DFT results

strontium nitride iodide in R-3m, No. 166 by GGA-PBEsol -> calculated lowest direct band-gap energy E_dir 1.839 eV
gallium phosphide, with the lattice vectors of GaAs by GGA-PBE -> calculated lowest direct band-gap energy E_dir 0.568 eV [expt.: unstrained GaP (F-43m): smallest direct gap 2.74 eV (gap at the Γ point)]
AlBAs2 in P-4m2, at 6 GPa by GW (G0W0@PBE) -> calculated lowest direct band-gap energy E_dir 1.221 eV
AlBNP in P3m1, No. 156 by GGA-PBEsol -> calculated lowest direct band-gap energy E_dir 1.247 eV
B3 beryllium telluride, (001) biaxial strain, ε = +0.8% by HSEsol -> calculated lowest direct band-gap energy E_dir 4.410 eV [expt.: unstrained BeTe (F-43m): smallest direct gap 4.2 eV]
NaMgAs in P4/nmm, No. 129, +2% equibiaxial strain in (001), other strain components zero by GW (G0W0@PBE) -> calculated lowest direct band-gap energy E_dir 1.717 eV
Cd2STe in P3m1, No. 156 by DFT-LDA (remark: doubtful: the gap is so narrow that the bands may be crossed or inverted) -> calculated lowest direct band-gap energy E_dir 0.015 eV
GaBP2 in R3m, No. 160, (0001) biaxial strain, ε = +2% by r²SCAN+rVV10 -> calculated lowest direct band-gap energy E_dir 1.312 eV
ScInN2 in P-4m2, No. 115 by HSEsol -> calculated lowest direct band-gap energy E_dir 2.977 eV
rutile ZnF2 in P42/mnm, at 8 GPa by GGA-PBE -> calculated lowest direct band-gap energy E_dir 3.516 eV [expt.: ZnF2 (P42/mnm) at ambient pressure: band gap 7.0 eV]
MgZnO2 in P3m1, No. 156 by HSE06@PBE -> calculated lowest direct band-gap energy E_dir 3.584 eV [expt.: MgZnO2 (alloy, P63mc): band gap 4.5 eV (film)]
GaAlN2 in R3m, No. 160, (0001) biaxial strain, ε = -1.6% by GGA-PBEsol -> calculated lowest direct band-gap energy E_dir 2.729 eV